Simulation summary

Within DFT-LDA, V$_{4}$NbC$_{4}$ in I4/m, No. 87 is found to have a near-Fermi-level density of states (DOS, window half-width ≈ 0.2 eV) of 0.701 states/eV per atom.

HfSnSe$_{3}$Te in P3m1, No. 156 was studied in r2SCAN+D3(BJ) (remark: without LO-TO splitting), where its ω$_{max}$(Γ) equals 254 1/cm.

Within r2SCAN+D3(BJ)-ATM, ZnN6 in P21/c (+2% biaxial strain in the (001) plane, other dimensions held) is found to have a strain energy of 2.032 meV atom⁻¹ and an average in-plane stress (σ$_{xx}$ + σ$_{yy}$)/2 (tensile > 0) of 1.132 GPa.

Sc$_{4}$Zr$_{2}$Al$_{2}$ON in I4/mmm, No. 139 was studied in PET-OMat-S (machine-learned potential), where its cell volume per atom equals 17 A^3/atom.

Hg$_{3}$Cd$_{3}$SeTe$_{5}$ in P3m1, No. 156 was studied in vdW-DF2, where its cell volume per atom equals 39 A^3/atom.

SrZnC2O6 in R-3 was studied in r2SCAN meta-GGA, where its enthalpy of formation equals -2.0 eV atom⁻¹.

Within PET-OMat-S (machine-learned potential), Pb$_{5}$SeTe$_{4}$ in C2/m, No. 12 (+1% (010) biaxial strain) is found to have a strain energy of 1.464 meV atom⁻¹ and an average in-plane stress (σ$_{xx}$ + σ$_{yy}$)/2 (tensile > 0) of 0.648 GPa.

Zr$_{3}$Si$_{4}$C$_{7}$ in R3m, No. 160 was studied in r2SCAN meta-GGA, where its hole eff. mass (directional harmonic avg.) equals 1.688 m0.

Fe$_{2}$Co$_{3}$Ge in P-3m1, No. 164 was studied in r2SCAN meta-GGA, where its magnetization M equals 1.8 μB/atom.

PbCdSTe in P3m1, No. 156 was studied in PBEsol+D3(BJ), where its enthalpy of formation equals -0.3 eV atom⁻¹.

Pd$_{2}$InAl in Fm-3m, No. 225 was studied in DFT (PBEsol) (remark: without LO-TO splitting), where its ω$_{max}$(Γ) equals 214 1/cm.

YSc2GaN4 in Pmm2 was studied in DFT (PBEsol), where its enthalpy of formation equals -1.3 eV atom⁻¹.

Within r2SCAN meta-GGA, CaPtAs$_{2}$O$_{8}$ in C2/m, No. 12 (remark: doubtful) is found to have a hole eff. mass (directional harmonic avg.) of 2.594 m0.

Ba$_{2}$MgAl$_{2}$As$_{4}$ in C2/m, No. 12 was studied in r2SCAN meta-GGA, where its enthalpy of formation equals -1.0 eV atom⁻¹.

Within r2SCAN+rVV10, Ti$_{2}$TaSn in P4/mmm, No. 123 is found to have a cell volume per atom of 18 A^3/atom.

MgY$_{2}$SiN$_{4}$ in I-42m, No. 121 was studied in HISS, where its calculated min. direct gap equals 3.924 eV.

kesterite-type copper zinc tin sulfide was studied in HISS, where its cell volume per atom equals 20 A^3/atom. In experiments on it, the volume is 20.02 Å³/atom (293 K, diffraction).

HfZr$_{4}$Zn$_{3}$ in P4/mmm, No. 123 was studied in HSE06 hybrid DFT (remark: doubtful: it includes the strain energy of another functional's geometry), where its enthalpy of formation equals -0.2 eV atom⁻¹.

Within DFT (PBEsol), Ti$_{6}$Al$_{3}$CN$_{2}$ in C2/m, No. 12 is found to have a cell volume per atom of 13 A^3/atom.

Within MACE-MPA-0 (machine-learned potential), In$_{2}$BiSbS$_{6}$ in Pmn2$_{1}$, No. 31 (+1.5% biaxial (100) strain at constant perpendicular cell length) (remark: without LO-TO splitting) is found to have an ω$_{max}$(Γ) of 332 1/cm.

Within r2SCAN meta-GGA, TaNbN$_{2}$ in P-6, No. 174 is found to have a ρ(300 K) of 16 μΩ·cm.

Within r2SCAN+D3(BJ), Cu$_{2}$ZrS$_{3}$ in C2/m, No. 12 is found to have a calculated band gap E$_{g}$ of 0.7 eV.

GaAl$_{4}$As$_{5}$ in I-4, No. 82 was studied in TASK, where its hole eff. mass (directional harmonic avg.) equals 0.276 m0.

Within DFT (PBEsol), rock-salt YN in Fm-3m (+1% biaxial strain in the (001) plane) is found to have a cell volume per atom of 15 A^3/atom. Experimentally, unstrained YN (Fm-3m) has a volume of 14.50 Å³/atom (diffraction).

Within AM05, TaW5Nb2 in I4/mmm is found to have a cell volume per atom of 16 A^3/atom.

Within rVV10, HfSn2Se6 in C2/m is found to have a lowest Γ-point phonon frequency excluding acoustic modes (imaginary reported as negative) of 23.57 1/cm.

Within N12-SX, LaCoAl$_{5}$ in P4/mmm, No. 123 is found to have a calculated band gap E$_{g}$ of 0.0 eV.

Within r2SCAN meta-GGA, Pt$_{4}$Cu in I4/m, No. 87 (remark: without LO-TO splitting) is found to have an ω$_{max}$(Γ) of 183 1/cm.

Sc$_{2}$GeTe in R3m, No. 160 was studied in DFT (PBEsol), where its c-axis unscreened plasma energy equals 2.937 eV, its directionally averaged resistivity–mean free path product equals 37.33 10⁻¹⁶ Ω m², its basal-plane ρλ equals 41.06 10⁻¹⁶ Ω m², its bulk resistivity × MFP, c direction equals 31.58 10⁻¹⁶ Ω m², its relative total energy (P63/mmc phase taken as zero) equals 84.63 meV atom⁻¹ and its ν$_{H}$ equals 0.291.

Within DFT (PBEsol), SiSn in Pmma (at 4 GPa) is found to have a cell volume per atom of 25 A^3/atom.

NaCdTeI in R3m, No. 160 was studied in mTASK, where its electron effective mass m* equals 0.46 m0.

SrAg$_{2}$Zn$_{2}$ in I4/mmm, No. 139 was studied in r2SCAN meta-GGA, where its bulk resistivity × MFP, c direction equals 14.22 10⁻¹⁶ Ω m².